| crystal | symmetry | functional | volume [A^3/atom] | experimental value |
|---|---|---|---|---|
| RuNiGe2 | Pmn2_1, No. 31 | r2SCAN | 14.1 | - |
| cubic GaSb | - | SevenNet-l3i5 (machine-learned potential) | 29.3 | - |
| ordered In0.5Ga0.5N | Cm, No. 8 | GFN1-xTB (tight binding) | 14.9 | - |
| BaTiO3 | Pm-3m, No. 221 | PBE | 13.2 | volume = 12.87 Å³/atom (diffraction) |
| CoIr2 | C2/c, No. 15 | SevenNet-0 (machine-learned potential) | 13.4 | - |
| SiO2 | P2_1, No. 4 | PET-OMAD-S (machine-learned potential) | 15.3 | SiO2 (P3121): volume = 12.56 Å³/atom (diffraction) |
| B1 PbS | - | CHGNet 0.3.0 (machine-learned potential) | 27.2 | volume = 25.98 Å³/atom (200 K, diffraction) |
| InGa3Al2N6 | Cm | PET-OMat-S+D3(BJ) (machine-learned potential) | 11.8 | - |
| 2H-Si0.5Ge0.5 | - | PET-MAD-S 1.6 (machine-learned potential) | 21.4 | - |
| CaF2-type NiSi2 | - | optB88-vdW | 13.8 | volume = 13.17 Å³/atom (diffraction) |
| Cd2P3Cl | C2/c, No. 15 | PBE | 23.2 | Cd2P3Cl (Cc): volume = 22.13 Å³/atom (diffraction) |
| NbCo2Al | P4/mmm, No. 123 | PET-OMat-S (machine-learned potential) | 12.9 | - |
| MnCo2Pd | P4mm, No. 99 | PET-OMat-S (machine-learned potential) | 12.8 | - |
| zinc-blende ZnSe | F-43m, No. 216 | AM05 | 22.6 | volume = 22.76 Å³/atom (diffraction) |
| Bi2ZnS4 | I-42d, No. 122 | PBE+D3 | 26.1 | - |
| NbSeSBr2 | C2/m, No. 12 | r²SCAN+D3(BJ) | 24.7 | - |